Relaxed structures from a DFT study of Mg on C's site in Si2CN4 (Aea2)

They can include metastable forms and reference structures, such as a clean host or a free molecule. Learned potentials proposed many of the starting structures, and made any amorphous part.

A periodic cell (C11MgN48Si24, charge +2), relaxed in HSE06 with forces of up to 0.15 eV/Å left:
84
Lattice="10.9346 0 0 5.4673 -6.963 -7.2743 5.4673 6.963 -7.2743" pbc="T T T"
C 16.281 0.064 -14.314
N 13.671 -1.199 -12.137
C 19.163 0.082 -11.881
N 19.018 1.271 -11.894
N 19.31 -1.109 -11.821
C 13.605 -0.012 -11.838
N 13.508 1.158 -11.666
Si 7.656 -4.161 -9.729
Si 13.133 -4.125 -9.652
Si 10.374 -2.8 -9.656
Si 15.887 -2.831 -9.663
Si 16.915 2.799 -9.692
Si 8.714 4.114 -9.673
Si 14.198 4.192 -9.672
Si 11.468 2.815 -9.649
C 16.428 -0.025 -9.455
N 16.483 1.177 -9.454
N 10.661 -1.162 -9.36
N 16.369 -1.226 -9.415
C 10.879 0.018 -9.377
N 11.093 1.199 -9.344
N 17.064 -3.914 -8.94
N 11.614 -3.752 -8.919
N 8.867 -3.261 -8.914
N 14.353 -3.125 -8.931
N 7.52 3.096 -8.936
N 12.99 3.206 -8.927
N 10.246 3.824 -8.933
N 15.734 3.829 -8.935
Si 5.983 -4.294 -7.257
Si 7.646 2.715 -7.263
Si 13.166 2.881 -7.25
Si 10.394 4.194 -7.269
Si 15.892 4.243 -7.275
N 5.446 -6.158 -7.199
Si 11.483 -4.092 -7.247
Si 8.682 -2.905 -7.24
Si 14.229 -2.765 -7.25
N 6.07 6.756 -7.112
N 11.226 -5.789 -7.003
N 8.228 -1.29 -6.976
N 14.034 -1.098 -6.986
C 8.103 -0.098 -6.985
C 13.765 0.075 -6.986
Mg 7.988 5.831 -7.012
N 10.286 5.914 -7.03
N 7.97 1.102 -6.943
N 13.505 1.251 -6.939
N 7.516 -3.976 -6.489
N 12.963 -3.667 -6.498
N 15.708 -3.322 -6.493
N 10.206 -3.221 -6.495
N 6.179 3.28 -6.497
N 11.647 3.322 -6.508
N 8.839 3.792 -6.541
N 14.38 3.898 -6.51
Si 11.459 2.871 -4.854
Si 7.669 -4.155 -4.772
Si 13.135 -4.072 -4.835
Si 4.96 -2.826 -4.837
Si 10.394 -2.784 -4.835
Si 5.963 2.839 -4.82
Si 8.704 4.096 -4.812
Si 14.2 4.232 -4.821
N 5.386 -1.193 -4.681
C 5.479 0.005 -4.69
C 10.915 0.047 -4.684
N 5.569 1.204 -4.657
N 11.085 1.237 -4.677
N 10.744 -1.14 -4.649
N 6.147 -3.811 -4.058
N 11.619 -3.743 -4.075
N 8.88 -3.154 -4.075
N 3.418 -3.093 -4.078
N 7.488 3.171 -4.061
N 12.966 3.242 -4.098
N 4.768 3.828 -4.066
N 10.224 3.816 -4.082
N 2.568 1.111 -2.375
C 2.671 -0.055 -2.212
N 8.383 -1.149 -2.116
C 8.219 0.039 -2.138
N 8.05 1.224 -2.107
N 2.748 -1.245 -1.885

A periodic cell (C11MgN48Si24, charge +1, net moment 1 μB), relaxed in HSE06 with forces of up to 0.15 eV/Å left:
84
Lattice="10.9346 0 0 5.4673 -6.963 -7.2743 5.4673 6.963 -7.2743" pbc="T T T"
C 16.5 -0.059 -14.305
N 19.152 1.176 -12.222
N 13.81 -1.296 -11.893
C 13.661 -0.107 -11.863
C 19.219 0.005 -11.864
N 13.506 1.081 -11.779
N 19.315 -1.151 -11.613
Si 14.244 4.177 -9.751
Si 7.692 -4.208 -9.688
Si 13.167 -4.135 -9.669
Si 15.94 -2.846 -9.677
Si 11.542 2.805 -9.659
Si 16.919 2.853 -9.653
Si 8.768 4.103 -9.673
Si 10.405 -2.815 -9.642
N 16.352 -1.194 -9.453
C 16.401 0.013 -9.453
C 11.015 -0.015 -9.378
N 11.25 1.163 -9.367
N 16.451 1.221 -9.418
N 10.783 -1.193 -9.339
N 17.083 -3.936 -8.939
N 11.636 -3.815 -8.941
N 8.879 -3.208 -8.926
N 14.385 -3.134 -8.945
N 7.536 3.122 -8.943
N 13.051 3.264 -8.918
N 10.287 3.742 -8.93
N 15.775 3.999 -8.94
Si 5.952 -4.528 -7.293
Si 11.489 -4.187 -7.276
Si 14.28 -2.754 -7.266
Si 7.639 2.796 -7.253
Si 10.434 4.081 -7.254
Si 15.931 4.581 -7.265
N 16.322 -6.173 -7.192
Si 8.66 -2.911 -7.244
Si 13.272 2.927 -7.242
Mg 14.227 -5.931 -7.052
N 15.728 6.519 -7.148
N 11.46 -5.883 -7.013
N 14.003 -1.105 -6.977
C 8.053 -0.078 -6.99
C 13.858 0.097 -7.006
N 7.802 1.105 -6.996
N 13.726 1.292 -6.99
N 10.69 5.762 -7.003
N 8.287 -1.263 -6.941
N 13.034 -3.77 -6.551
N 7.489 -4.008 -6.538
N 15.73 -3.384 -6.519
N 10.22 -3.302 -6.527
N 11.72 3.201 -6.509
N 6.188 3.458 -6.506
N 8.953 3.636 -6.497
N 14.413 4.043 -6.502
Si 5.008 -2.865 -4.871
Si 10.43 -2.881 -4.871
Si 5.992 2.858 -4.875
Si 7.693 -4.264 -4.842
Si 13.186 -4.115 -4.844
C 5.466 0.002 -4.769
N 5.566 1.204 -4.776
Si 11.518 2.777 -4.848
Si 8.767 4.047 -4.833
Si 14.233 4.18 -4.785
N 5.362 -1.2 -4.732
N 10.793 -1.241 -4.677
C 10.986 -0.055 -4.683
N 11.177 1.129 -4.649
N 6.209 -3.814 -4.068
N 11.67 -3.82 -4.087
N 8.933 -3.275 -4.113
N 3.482 -3.201 -4.083
N 7.539 3.068 -4.084
N 13.022 3.17 -4.09
N 10.288 3.723 -4.077
N 4.809 3.813 -4.054
N 8.297 -1.12 -2.478
C 2.781 -0.053 -2.185
C 8.225 0.036 -2.236
N 2.671 1.14 -2.203
N 2.901 -1.245 -2.118
N 8.163 1.213 -1.866

A periodic cell (C11MgN48Si24), relaxed in HSE06 with forces of up to 0.13 eV/Å left:
84
Lattice="10.9346 0 0 5.4673 -6.963 -7.2743 5.4673 6.963 -7.2743" pbc="T T T"
C 16.456 -0.047 -14.303
N 19.124 1.161 -12.239
N 13.805 -1.296 -11.886
C 13.656 -0.105 -11.86
C 19.198 -0.005 -11.868
N 13.514 1.083 -11.771
N 19.287 -1.158 -11.596
Si 7.689 -4.193 -9.688
Si 13.171 -4.151 -9.661
Si 15.946 -2.851 -9.67
Si 11.541 2.812 -9.665
Si 8.767 4.105 -9.681
Si 14.253 4.171 -9.746
Si 10.409 -2.818 -9.649
Si 16.912 2.868 -9.649
N 16.329 -1.188 -9.458
C 16.4 0.017 -9.458
C 11.017 -0.013 -9.392
N 11.244 1.165 -9.381
N 16.473 1.223 -9.425
N 10.792 -1.193 -9.348
N 14.384 -3.141 -8.951
N 17.099 -3.911 -8.938
N 11.638 -3.817 -8.943
N 8.886 -3.2 -8.928
N 7.534 3.138 -8.943
N 13.047 3.261 -8.921
N 10.283 3.742 -8.931
N 15.771 3.989 -8.938
Si 5.955 -4.598 -7.289
Si 11.483 -4.173 -7.274
Si 14.284 -2.772 -7.268
Si 10.432 4.082 -7.253
Si 15.918 4.687 -7.254
Si 8.656 -2.903 -7.246
Si 7.621 2.818 -7.25
Si 13.275 2.927 -7.243
N 5.47 -6.162 -7.107
N 15.805 6.393 -7.054
Mg 14.396 -6.04 -7.025
N 11.358 -5.857 -7.006
N 8.289 -1.246 -6.958
N 13.989 -1.116 -6.992
C 8.051 -0.062 -7.002
C 13.847 0.086 -7.021
N 7.8 1.12 -7.004
N 13.713 1.282 -7.005
N 10.683 5.761 -7.005
N 7.499 -3.993 -6.542
N 13.019 -3.758 -6.548
N 15.734 -3.375 -6.529
N 10.224 -3.269 -6.531
N 11.715 3.193 -6.514
N 6.182 3.476 -6.509
N 8.953 3.638 -6.495
N 14.403 4.032 -6.506
Si 7.689 -4.262 -4.855
Si 13.182 -4.123 -4.855
Si 5.005 -2.873 -4.888
Si 10.427 -2.877 -4.868
Si 5.993 2.866 -4.892
C 5.459 0.003 -4.774
N 5.568 1.205 -4.788
Si 11.521 2.785 -4.848
Si 8.763 4.045 -4.829
Si 14.238 4.186 -4.799
N 5.343 -1.198 -4.728
N 10.789 -1.235 -4.665
C 10.983 -0.05 -4.673
N 11.175 1.135 -4.644
N 6.211 -3.802 -4.07
N 11.669 -3.819 -4.09
N 8.93 -3.275 -4.115
N 3.482 -3.216 -4.087
N 7.54 3.056 -4.079
N 13.028 3.17 -4.097
N 10.289 3.728 -4.078
N 4.809 3.808 -4.055
N 8.278 -1.128 -2.485
C 2.789 -0.042 -2.201
C 8.218 0.024 -2.216
N 2.682 1.15 -2.218
N 2.917 -1.235 -2.145
N 8.159 1.197 -1.832

A periodic cell (C11MgN48Si24, charge -1, net moment 1 μB), relaxed in HSE06 with forces of up to 0.22 eV/Å left:
84
Lattice="10.9346 0 0 5.4673 -6.963 -7.2743 5.4673 6.963 -7.2743" pbc="T T T"
C 16.436 0.004 -14.327
Mg 20.593 0.14 -13.555
N 19.132 1.078 -12.113
N 13.852 -1.165 -11.858
C 13.703 0.025 -11.913
N 13.555 1.214 -11.913
C 19.143 -0.063 -11.596
N 19.321 -1.195 -11.31
Si 7.769 -4.044 -9.752
Si 11.467 2.801 -9.753
Si 13.218 -4.178 -9.694
Si 10.497 -2.833 -9.73
Si 15.939 -2.791 -9.7
N 10.924 1.191 -9.702
Si 16.968 2.861 -9.656
Si 14.194 4.082 -9.675
Si 8.777 4.19 -9.719
C 10.95 -0.009 -9.606
N 10.963 -1.205 -9.496
N 16.168 -1.13 -9.432
C 16.425 0.039 -9.43
N 16.68 1.212 -9.383
N 17.209 -3.68 -8.963
N 12.99 3.049 -8.965
N 10.288 3.799 -8.962
N 11.71 -3.796 -8.941
N 14.442 -3.226 -8.945
N 9.001 -3.14 -8.937
N 7.548 3.263 -8.947
N 15.712 3.792 -8.902
N 12.755 0.801 -7.379
Si 6.096 -4.117 -7.293
Si 11.521 -4.15 -7.272
Si 14.266 -2.882 -7.271
Si 8.84 -2.75 -7.277
Si 13.051 2.483 -7.309
Si 7.715 2.892 -7.277
Si 10.466 4.143 -7.283
C 13.327 -0.235 -7.184
Si 15.647 3.836 -7.153
C 8.327 0.077 -7.077
N 8.144 1.261 -7.085
N 11.058 -5.761 -7.016
N 13.868 -1.279 -6.951
N 8.517 -1.108 -7.025
N 10.882 5.772 -7.037
N 5.551 -5.638 -6.91
N 13.054 -3.869 -6.526
N 7.611 -3.695 -6.542
N 10.35 -3.132 -6.511
N 15.789 -3.147 -6.532
N 6.225 3.213 -6.509
N 11.645 3.154 -6.532
N 8.94 3.849 -6.528
N 14.434 2.833 -6.435
N 15.035 5.175 -6.308
Si 14.363 4.122 -5.047
Si 7.733 -4.11 -4.883
Si 4.975 -2.81 -4.86
Si 13.198 -4.223 -4.844
Si 10.483 -2.804 -4.824
Si 6.094 2.793 -4.845
Si 11.543 2.857 -4.84
Si 8.792 4.174 -4.844
N 5.223 -1.174 -4.555
C 5.546 -0.02 -4.618
C 11.011 0.02 -4.565
N 5.883 1.126 -4.623
N 10.865 -1.177 -4.527
N 11.155 1.211 -4.548
N 11.684 -3.821 -4.082
N 6.234 -3.717 -4.12
N 3.477 -3.245 -4.097
N 8.965 -3.191 -4.085
N 7.61 3.17 -4.09
N 13.045 3.268 -4.142
N 4.842 3.661 -4.073
N 10.312 3.831 -4.104
N 2.97 -1.125 -2.256
C 2.803 0.068 -2.261
N 8.253 -1.254 -2.213
C 8.178 -0.057 -2.208
N 2.637 1.255 -2.222
N 8.097 1.142 -2.129

A periodic cell (C11MgN48Si24, charge -2), relaxed in HSE06 with forces of up to 0.15 eV/Å left:
84
Lattice="10.9346 0 0 5.4673 -6.963 -7.2743 5.4673 6.963 -7.2743" pbc="T T T"
C 16.428 0.001 -14.339
Mg 10.44 0.239 -13.26
N 19.243 1.18 -12.03
N 13.89 -1.193 -11.806
C 13.756 0.003 -11.767
C 19.128 -0.006 -11.731
N 13.633 1.189 -11.651
N 19.169 -1.172 -11.491
Si 7.748 -4.032 -9.759
Si 10.467 -2.802 -9.754
Si 11.416 2.849 -9.77
Si 14.143 4.052 -9.784
Si 13.168 -4.194 -9.728
Si 15.914 -2.851 -9.696
N 10.89 1.22 -9.656
Si 16.906 2.841 -9.68
Si 8.712 4.22 -9.726
N 10.988 -1.182 -9.563
C 10.942 0.019 -9.61
N 16.22 -1.188 -9.444
C 16.418 -0.004 -9.439
N 16.624 1.181 -9.386
N 11.662 -3.8 -8.972
N 14.391 -3.237 -8.972
N 8.959 -3.066 -8.969
N 12.922 3.111 -8.98
N 7.491 3.264 -8.969
N 10.217 3.817 -8.967
N 17.148 -3.799 -8.947
N 15.665 3.807 -8.942
N 12.876 0.901 -7.37
Si 11.488 -4.146 -7.295
Si 14.217 -2.874 -7.301
Si 8.883 -2.609 -7.308
Si 13.002 2.597 -7.335
Si 7.655 2.933 -7.289
Si 10.411 4.153 -7.288
Si 6.169 -4.009 -7.209
N 8.898 -0.911 -7.222
C 13.344 -0.185 -7.202
Si 15.649 4.02 -7.197
C 8.453 0.196 -7.138
N 11.044 -5.766 -7.038
N 13.775 -1.283 -7
N 8.035 1.312 -7.017
N 10.881 5.767 -7.039
N 13.019 -3.87 -6.55
N 15.725 -3.113 -6.563
N 7.581 -3.29 -6.524
N 10.337 -3.136 -6.536
N 11.563 3.135 -6.536
N 14.33 3.144 -6.49
N 6.162 3.258 -6.548
N 8.884 3.885 -6.537
N 6.346 -5.385 -6.274
N 15.258 5.393 -6.293
Si 7.457 -4.349 -5.107
Si 14.345 4.299 -5.084
Si 13.16 -4.173 -4.86
Si 4.914 -2.767 -4.881
Si 6.025 2.851 -4.884
Si 10.369 -2.871 -4.829
Si 11.537 2.814 -4.838
Si 8.77 4.155 -4.839
C 5.456 0.039 -4.66
N 5.739 1.2 -4.662
N 5.174 -1.123 -4.604
C 10.992 -0.038 -4.579
N 11.198 1.15 -4.57
N 10.792 -1.225 -4.534
N 8.868 -3.282 -4.151
N 11.63 -3.862 -4.108
N 6.14 -3.676 -4.114
N 3.393 -3.144 -4.121
N 7.55 3.17 -4.12
N 13.022 3.285 -4.143
N 10.274 3.75 -4.097
N 4.802 3.75 -4.105
N 8.238 -1.258 -2.29
C 8.152 -0.067 -2.264
N 2.732 1.289 -2.256
N 2.896 -1.107 -2.187
C 2.809 0.095 -2.244
N 8.066 1.136 -2.182

A periodic cell (C11MgN48Si24, charge +4), relaxed in DD-RSH-CAM with forces of up to 0.29 eV/Å left:
84
Lattice="10.9346 0 0 5.4673 -6.963 -7.2743 5.4673 6.963 -7.2743" pbc="T T T"
C 16.336 0.044 -14.34
N 21.557 0.167 -14.327
N 13.705 -1.132 -12.189
N 19.334 -1.148 -12.035
C 19.156 0.03 -11.957
C 13.6 0.06 -11.939
N 13.463 1.225 -11.863
N 18.989 1.207 -11.863
Si 7.684 -4.106 -9.696
Si 13.147 -4.149 -9.657
Si 10.422 -2.792 -9.675
Si 15.827 -2.78 -9.703
Si 11.434 2.822 -9.68
Si 16.955 2.77 -9.726
Si 8.696 4.141 -9.662
Si 14.174 4.184 -9.652
C 10.902 0.019 -9.456
C 16.406 -0.008 -9.456
N 11.106 1.194 -9.451
N 10.7 -1.155 -9.425
N 16.215 -1.183 -9.416
N 16.591 1.166 -9.435
N 11.644 -3.747 -8.917
N 17.106 -3.701 -8.912
N 8.929 -3.243 -8.907
N 14.367 -3.181 -8.916
N 7.491 3.161 -8.915
N 12.928 3.24 -8.919
N 15.689 3.668 -8.916
N 10.213 3.794 -8.925
Si 11.516 -4.116 -7.253
Si 6.108 -3.53 -7.271
Si 8.829 -2.807 -7.258
Si 14.159 -2.764 -7.266
Si 7.693 2.732 -7.273
Si 13.023 2.799 -7.271
Si 15.74 3.504 -7.284
Si 10.392 4.172 -7.275
N 8.383 -1.203 -7.052
C 13.585 0.016 -7.065
N 13.354 1.184 -7.052
N 6.157 6.744 -7.053
N 11.219 -5.802 -7.041
N 13.83 -1.146 -7.037
C 8.258 -0.022 -7.033
N 8.118 1.161 -6.966
Mg 8.243 5.855 -7.042
N 10.373 5.885 -7.048
N 13.005 -3.756 -6.49
N 7.541 -3.718 -6.474
N 10.274 -3.221 -6.473
N 15.691 -3.09 -6.459
N 6.18 3.128 -6.464
N 11.586 3.28 -6.477
N 14.323 3.66 -6.475
N 8.814 3.852 -6.54
Si 7.661 -4.056 -4.775
Si 13.146 -4.131 -4.823
Si 10.42 -2.774 -4.812
Si 4.914 -2.749 -4.752
Si 11.443 2.847 -4.816
Si 8.699 4.152 -4.812
Si 14.19 4.173 -4.817
Si 5.989 2.816 -4.748
N 10.765 -1.139 -4.619
C 10.927 0.042 -4.63
N 11.093 1.225 -4.595
N 5.293 -1.145 -4.506
C 5.455 0.033 -4.539
N 5.608 1.212 -4.525
N 6.14 -3.741 -4.07
N 11.636 -3.75 -4.078
N 3.399 -3.132 -4.052
N 12.946 3.251 -4.059
N 4.766 3.809 -4.075
N 10.207 3.821 -4.089
N 8.903 -3.147 -4.046
N 7.497 3.232 -4.05
N 2.468 1.154 -2.273
C 2.642 -0.005 -2.183
C 8.261 0.019 -2.154
N 8.029 1.184 -2.181
N 8.51 -1.148 -2.068
N 2.78 -1.191 -1.889

A periodic cell (C11MgN48Si24, charge +3, net moment 1 μB), relaxed in DD-RSH-CAM:
84
Lattice="10.9346 0 0 5.4673 -6.963 -7.2743 5.4673 6.963 -7.2743" pbc="T T T"
C 16.3 0.057 -14.336
N 13.703 -1.139 -12.146
N 19.331 -1.152 -12.041
C 19.156 0.029 -11.978
C 13.607 0.047 -11.874
N 18.985 1.205 -11.892
N 13.484 1.211 -11.753
Si 7.659 -4.125 -9.702
Si 10.388 -2.798 -9.665
Si 15.855 -2.826 -9.671
Si 11.424 2.818 -9.674
Si 16.947 2.75 -9.725
Si 8.691 4.138 -9.67
Si 14.165 4.177 -9.652
Si 13.134 -4.149 -9.648
N 16.261 -1.212 -9.455
C 10.876 0.02 -9.453
C 16.423 -0.036 -9.464
N 10.678 -1.156 -9.444
N 16.578 1.147 -9.425
N 11.073 1.196 -9.423
N 17.09 -3.795 -8.915
N 11.626 -3.744 -8.915
N 8.894 -3.247 -8.905
N 14.363 -3.191 -8.911
N 7.487 3.152 -8.918
N 12.923 3.228 -8.915
N 15.682 3.661 -8.918
N 10.205 3.801 -8.923
Si 7.683 2.729 -7.27
Si 13.006 2.78 -7.268
Si 15.734 3.54 -7.283
Si 10.366 4.191 -7.27
Si 11.485 -4.101 -7.249
Si 6.027 -4.039 -7.237
Si 8.75 -2.836 -7.243
Si 14.197 -2.797 -7.25
N 5.717 -5.872 -7.103
C 13.61 -0.004 -7.053
N 6.46 -6.741 -7.049
N 11.206 -5.794 -7.037
N 8.38 -1.205 -7.03
N 13.916 -1.152 -7.026
C 8.235 -0.03 -7.02
N 8.09 1.158 -6.96
N 13.317 1.154 -7.043
Mg 8.141 5.914 -7.024
N 10.327 5.903 -7.043
N 7.524 -3.781 -6.463
N 12.973 -3.732 -6.491
N 10.235 -3.218 -6.476
N 15.695 -3.215 -6.473
N 6.168 3.132 -6.464
N 11.569 3.289 -6.481
N 14.309 3.648 -6.479
N 8.795 3.858 -6.534
Si 7.665 -4.084 -4.774
Si 13.14 -4.127 -4.833
Si 4.923 -2.796 -4.805
Si 10.407 -2.782 -4.818
Si 11.424 2.848 -4.82
Si 8.685 4.148 -4.799
Si 14.178 4.167 -4.821
Si 5.972 2.799 -4.747
N 5.298 -1.174 -4.581
N 10.77 -1.149 -4.615
C 5.453 0.004 -4.585
C 10.927 0.033 -4.641
N 11.09 1.216 -4.625
N 5.598 1.188 -4.546
N 6.141 -3.76 -4.062
N 11.627 -3.758 -4.078
N 3.401 -3.139 -4.061
N 12.928 3.254 -4.068
N 4.745 3.784 -4.065
N 10.191 3.799 -4.074
N 8.898 -3.152 -4.043
N 7.481 3.215 -4.045
N 2.535 1.141 -2.347
C 2.664 -0.018 -2.216
N 8.009 1.18 -2.167
N 8.48 -1.156 -2.068
C 8.242 0.014 -2.143
N 2.766 -1.204 -1.902

A periodic cell (C11MgN48Si24, charge +1, net moment 1 μB), relaxed in DD-RSH-CAM with forces of up to 0.14 eV/Å left:
84
Lattice="10.9346 0 0 5.4673 -6.963 -7.2743 5.4673 6.963 -7.2743" pbc="T T T"
C 16.485 -0.049 -14.328
N 19.12 1.165 -12.229
N 13.859 -1.269 -11.894
C 13.675 -0.091 -11.877
C 19.216 -0.005 -11.901
N 13.492 1.085 -11.813
N 19.338 -1.156 -11.685
Si 7.693 -4.207 -9.677
Si 13.165 -4.131 -9.661
Si 15.938 -2.849 -9.668
Si 11.532 2.799 -9.656
Si 8.774 4.107 -9.669
Si 14.239 4.165 -9.728
Si 10.408 -2.82 -9.645
Si 16.933 2.845 -9.649
N 16.322 -1.191 -9.467
C 16.415 0.004 -9.47
N 10.753 -1.184 -9.394
C 10.997 -0.016 -9.419
N 11.241 1.152 -9.405
N 16.51 1.202 -9.445
N 17.096 -3.911 -8.922
N 11.648 -3.787 -8.921
N 8.895 -3.228 -8.915
N 14.397 -3.162 -8.925
N 7.533 3.155 -8.925
N 13.036 3.256 -8.908
N 10.28 3.724 -8.913
N 15.766 3.956 -8.924
Si 5.956 -4.503 -7.282
Si 11.482 -4.177 -7.264
Si 14.276 -2.763 -7.258
Si 15.938 4.519 -7.256
N 16.303 -6.135 -7.18
Si 8.669 -2.902 -7.242
Si 7.658 2.797 -7.246
Si 13.256 2.904 -7.238
Si 10.435 4.09 -7.245
Mg 14.235 -5.905 -7.055
N 15.714 6.559 -7.142
N 11.411 -5.87 -7.035
N 8.309 -1.247 -6.978
N 13.991 -1.116 -6.996
C 8.083 -0.068 -7.017
C 13.828 0.075 -7.02
N 7.846 1.109 -7.018
N 13.671 1.259 -7.004
N 10.698 5.772 -7.034
N 7.486 -3.97 -6.52
N 13.032 -3.778 -6.54
N 15.721 -3.379 -6.502
N 10.221 -3.29 -6.508
N 11.718 3.213 -6.496
N 6.198 3.422 -6.494
N 8.954 3.654 -6.483
N 14.421 3.993 -6.499
Si 5.004 -2.866 -4.86
Si 10.427 -2.865 -4.854
Si 6 2.843 -4.862
Si 7.693 -4.25 -4.832
Si 13.181 -4.123 -4.835
C 5.478 -0.008 -4.761
N 5.623 1.182 -4.758
Si 11.515 2.779 -4.839
Si 8.772 4.064 -4.821
Si 14.236 4.159 -4.789
N 5.332 -1.197 -4.733
N 10.769 -1.222 -4.675
C 10.979 -0.047 -4.686
N 11.188 1.128 -4.663
N 6.214 -3.797 -4.055
N 11.674 -3.798 -4.075
N 8.935 -3.271 -4.09
N 3.487 -3.227 -4.071
N 7.531 3.107 -4.068
N 13.012 3.181 -4.074
N 10.282 3.711 -4.062
N 4.8 3.777 -4.046
N 8.334 -1.123 -2.418
N 2.943 -1.23 -2.157
C 2.782 -0.05 -2.207
C 8.226 0.029 -2.218
N 2.632 1.131 -2.218
N 8.136 1.206 -1.877

A periodic cell (C11MgN48Si24), relaxed in DD-RSH-CAM:
84
Lattice="10.9346 0 0 5.4673 -6.963 -7.2743 5.4673 6.963 -7.2743" pbc="T T T"
C 16.445 -0.034 -14.325
N 19.104 1.153 -12.256
N 13.854 -1.266 -11.882
C 13.671 -0.088 -11.872
C 19.198 -0.011 -11.904
N 13.5 1.09 -11.804
N 19.309 -1.159 -11.663
Si 7.688 -4.194 -9.678
Si 15.946 -2.856 -9.658
Si 11.532 2.806 -9.66
Si 8.773 4.11 -9.677
Si 14.249 4.161 -9.723
Si 13.166 -4.142 -9.65
Si 10.407 -2.822 -9.649
Si 16.925 2.862 -9.643
N 16.304 -1.185 -9.467
C 16.413 0.009 -9.47
N 10.76 -1.183 -9.403
C 10.995 -0.013 -9.431
N 11.229 1.157 -9.415
N 16.526 1.204 -9.447
N 17.108 -3.897 -8.919
N 11.645 -3.786 -8.921
N 8.896 -3.219 -8.914
N 14.397 -3.168 -8.93
N 7.532 3.17 -8.926
N 13.035 3.251 -8.912
N 10.278 3.728 -8.916
N 15.764 3.956 -8.925
Si 5.956 -4.595 -7.278
Si 11.474 -4.159 -7.261
Si 14.278 -2.781 -7.259
N 5.462 -6.16 -7.168
Si 8.66 -2.89 -7.24
Si 7.638 2.828 -7.242
Si 13.261 2.908 -7.239
Si 10.436 4.093 -7.246
Si 15.919 4.653 -7.249
Mg 14.421 -6.064 -7.037
N 11.304 -5.841 -7.026
N 8.299 -1.226 -6.991
N 13.989 -1.122 -7.012
C 8.076 -0.047 -7.024
C 13.825 0.069 -7.031
N 7.845 1.132 -7.022
N 13.665 1.254 -7.012
N 10.707 5.771 -7.035
N 15.803 6.371 -7.029
N 7.495 -3.961 -6.523
N 13.009 -3.751 -6.533
N 15.717 -3.388 -6.511
N 10.221 -3.257 -6.51
N 11.713 3.205 -6.498
N 6.193 3.454 -6.496
N 8.955 3.663 -6.48
N 14.409 3.991 -6.5
Si 5.001 -2.875 -4.88
Si 5.998 2.858 -4.881
Si 7.689 -4.246 -4.844
Si 13.177 -4.13 -4.849
Si 10.424 -2.862 -4.85
C 5.472 -0.006 -4.772
N 5.626 1.184 -4.77
Si 11.516 2.787 -4.836
Si 8.767 4.066 -4.816
Si 14.238 4.166 -4.799
N 5.318 -1.195 -4.742
N 10.766 -1.216 -4.658
C 10.976 -0.041 -4.674
N 11.184 1.133 -4.659
N 6.214 -3.788 -4.057
N 11.673 -3.799 -4.078
N 8.932 -3.269 -4.092
N 3.487 -3.238 -4.075
N 7.531 3.099 -4.061
N 13.016 3.182 -4.081
N 10.28 3.716 -4.06
N 4.797 3.774 -4.045
N 8.312 -1.131 -2.425
N 2.961 -1.22 -2.182
C 2.794 -0.039 -2.223
C 8.213 0.019 -2.206
N 2.649 1.141 -2.235
N 8.126 1.192 -1.848

A periodic cell (C11MgN48Si24, charge -1, net moment 1 μB), relaxed in DD-RSH-CAM with forces of up to 0.19 eV/Å left:
84
Lattice="10.9346 0 0 5.4673 -6.963 -7.2743 5.4673 6.963 -7.2743" pbc="T T T"
C 16.441 -0.002 -14.344
Mg 20.681 0.118 -13.485
N 19.144 1.11 -12.108
N 13.891 -1.155 -11.894
C 13.708 0.024 -11.937
N 13.526 1.201 -11.937
C 19.134 -0.039 -11.629
N 19.301 -1.169 -11.364
Si 13.216 -4.175 -9.688
Si 7.757 -4.055 -9.745
Si 10.487 -2.843 -9.717
Si 15.934 -2.794 -9.695
N 10.976 1.18 -9.692
Si 11.466 2.803 -9.74
Si 16.968 2.848 -9.655
Si 14.204 4.087 -9.662
Si 8.769 4.189 -9.704
C 10.95 -0.013 -9.609
N 10.913 -1.202 -9.518
N 16.158 -1.129 -9.472
C 16.428 0.029 -9.471
N 16.698 1.192 -9.436
N 12.977 3.091 -8.952
N 11.718 -3.779 -8.927
N 17.209 -3.659 -8.948
N 8.999 -3.179 -8.927
N 14.447 -3.243 -8.935
N 7.537 3.263 -8.932
N 10.269 3.773 -8.948
N 15.708 3.751 -8.884
N 12.799 0.831 -7.381
Si 11.524 -4.151 -7.264
Si 6.082 -4.073 -7.277
Si 14.258 -2.869 -7.27
Si 8.837 -2.769 -7.276
Si 13.036 2.513 -7.305
Si 7.713 2.859 -7.272
Si 10.448 4.138 -7.278
C 13.344 -0.212 -7.208
N 8.547 -1.119 -7.06
C 8.338 0.054 -7.104
N 8.14 1.227 -7.113
Si 15.665 3.827 -7.138
N 10.827 5.779 -7.056
N 11.125 -5.782 -7.04
N 13.858 -1.265 -7.008
N 5.536 -5.591 -6.912
N 13.042 -3.833 -6.509
N 7.594 -3.673 -6.519
N 10.326 -3.176 -6.493
N 15.77 -3.122 -6.513
N 6.226 3.167 -6.499
N 11.632 3.167 -6.518
N 8.935 3.812 -6.513
N 14.406 2.883 -6.433
N 15.122 5.168 -6.269
Si 14.375 4.121 -5.042
Si 7.723 -4.113 -4.869
Si 13.197 -4.2 -4.836
Si 4.971 -2.796 -4.843
Si 10.473 -2.811 -4.819
Si 6.092 2.783 -4.829
Si 11.54 2.85 -4.831
Si 8.789 4.169 -4.84
N 10.823 -1.171 -4.573
C 5.555 -0.018 -4.599
C 11.005 0.014 -4.6
N 5.891 1.12 -4.594
N 11.185 1.192 -4.58
N 5.236 -1.165 -4.549
N 11.69 -3.795 -4.068
N 6.226 -3.715 -4.105
N 3.475 -3.232 -4.083
N 8.965 -3.211 -4.067
N 7.593 3.198 -4.074
N 13.035 3.278 -4.127
N 4.837 3.641 -4.055
N 10.297 3.802 -4.09
C 2.781 0.058 -2.261
N 8.328 -1.234 -2.212
N 2.97 -1.125 -2.245
C 8.203 -0.049 -2.221
N 8.074 1.139 -2.168
N 2.591 1.234 -2.237
